NaH6TeO6F (R3); HSEsol; calculated smallest valence-to-conduction band gap at the same k-point: 5.350 eV
La4C2N5 (C2/m); r²SCAN+D4; mean density of states in a window of roughly ±0.4 eV centred on E_F: 0.227 states/eV per atom
AlGa3B2N6 (Amm2), at 1 GPa; rev-vdW-DF2; unit-cell edge length a: 6.426 Å; cell length b: 2.895 Å; lattice constant c: 15.76 Å; ρ: 3.873 g/cm^3; average distance from each atom to its closest neighbor: 1.636 Å; minimum first-shell distance around Al: 1.769 Å
sphalerite (zinc monosulfide), +0.8% uniaxial strain along [111]; PBEsol; mean atomic volume: 19.3 Å^3/atom; vs experiment: unstrained ZnS (F-43m): volume 20.51 Å³/atom (diffraction)
AlGa4P3As2 (R3m); AM05; hole effective mass m_h* harmonically averaged over directions: 0.164 m_e
RbKCl2 (P4/mmm); GW (G₀W₀@PBE); calculated band gap: 7.67 eV
rocksalt carborundum; optB88-vdW; mean density of states in a window of roughly ±0.2 eV centred on E_F: 0.152 states/eV per atom; ⟨v_F⟩: 5.003 10⁵ m/s
Zr2NbSnTe8 (P2/m); WC; mean density of states in a window of roughly ±0.4 eV centred on E_F: 0.443 states/eV per atom
Zn3Au (R-3m); PBE; lowest q = 0 optical phonon frequency ν_opt (minus sign if imaginary): 45.19 cm^-1
AlGaIn2O6 (Cm), +1% biaxial strain in the (001) plane; PBEsol; hole effective mass m_h* harmonically averaged over directions: 2.659 m_e; E(ε) − E(0): 1.444 meV/atom; average in-plane stress (σ_xx + σ_yy)/2 (tensile > 0): 2.215 GPa
Pb5C4Ge (R3m), at 1 GPa; PW91; mean density of states in a window of roughly ±0.2 eV centred on E_F: 0.193 states/eV per atom
PbSn2Si (P3m1); PBEsol; mean atomic volume: 31.9 Å^3/atom
Ta2Hf3 (P3m1); PBEsol; mean atomic volume: 20.1 Å^3/atom
AlInBN3 (P3m1); MACE-MPA-0 (machine-learned potential) (remark: without LO-TO splitting); highest phonon wavenumber at q = 0 (without LO–TO splitting): 1082 cm^-1
KBr (Pm-3m); PBEsol (remark: without LO-TO splitting); highest phonon wavenumber at q = 0 (without LO–TO splitting): 90 cm^-1; vs experiment: KBr (Fm-3m): highest zone-centre phonon 115 cm⁻¹ (film, far-infrared transmission)
hcp palladium; PBEsol; ρ: 12.10 g/cm^3; average distance from each atom to its closest neighbor: 2.719 Å; unit-cell edge length a: 2.719 Å; lattice constant c: 4.559 Å; average distance from the Pd site to its 12 nearest neighbors: 2.744 Å; vs experiment: Pd (Fm-3m): density 12.02 g/cm³ (wrought metal)